First-principles data

Compound; Symmetry; Case; Theory; Remark; Result; measured
CaLaSe2; P4/mmm; +0.75% biaxial strain in the (001) plane; r2SCAN+SOC; -; "density of states within about 0.2 eV of the Fermi level 0.356 states/eV per atom; mean Fermi velocity 6.863 10⁵ m/s; energy relative to the unstrained cell 1.552 meV/atom; mean in-plane stress, positive in tension 1.176 GPa"; -
rhombohedral AgBr₃; No. 166; -; PBEsol0; -; calculated band gap 2.0 eV; -
Fe6C3N2; R-3m; on the lattice of Al6C3N2; PBEsol+DMFT; -; calculated band gap 0.0 eV; -
cubic KRbU₂O₆; No. 225; uniaxial strain ε = +1% along [111]; LDA+U; -; volume 16 Å³ per atom; -
NaGaSbH; P63mc; -; HLE16; -; "hole mass (harmonic mean over directions) 0.206 m_e; median energy of the optical transitions 3.606 eV"; -
orthorhombic Zn₃Hg₂S₄Te; No. 44; +1.6% (001) biaxial strain; DFT-PBEsol; -; calculated band gap 0.0 eV; -
rhombohedral Rb₂KCu₃Sb₂; No. 166; -; DFT-HSE06; -; volume 32 Å³ per atom; -
trigonal Mo₄S₂Se₅Te; No. 156; -; GFN1-xTB (tight binding); doubtful: it relaxed to a cell whose proportions differ from the given one's by over 8%; lowest optical phonon at the zone centre (negative if imaginary) 12.07 cm⁻¹; -
tetragonal WO₃; No. 113; -; DFT-PBEsol; -; volume 14 Å³ per atom; WO3 (P21/c): volume 13.22 Å³/atom (diffraction)
orthorhombic LaLuO₃; No. 74; -; r2SCAN-L; -; hole mass (harmonic mean over directions) 1.022 m_e; -
monoclinic HfZrTi₂Si₈; No. 6; -; DFT-r2SCAN; -; volume 15 Å³ per atom; -
rhombohedral C₄Cl₃CoO₄Pb; No. 146; -; r2SCAN+D3(BJ); -; calculated band gap 2.1 eV; -
trigonal Sn₂TiS₃Te₃; No. 156; lattice fixed to that of Sn₂ZrS₃Te₃; SCAN; doubtful: the average over energy may be far from the value at the Fermi level itself, and can even change the other way; density of states within about 0.2 eV of the Fermi level 0.270 states/eV per atom; -
monoclinic HfPt₂S₆; No. 12; -; LMBJ; -; calculated band gap 1.4 eV; -
Hf2Zr2Se7Te; Cm; +2% uniaxial strain along [001], other dimensions held; rVV10; -; "density of states within about 0.4 eV of the Fermi level 0.188 states/eV per atom; energy relative to the unstrained cell 3.270 meV/atom; uniaxial stress, positive in tension 1.948 GPa"; -
hexagonal CsNbCl₃; No. 194; -; DFT-r2SCAN; -; energy of formation -1.6 eV per atom; -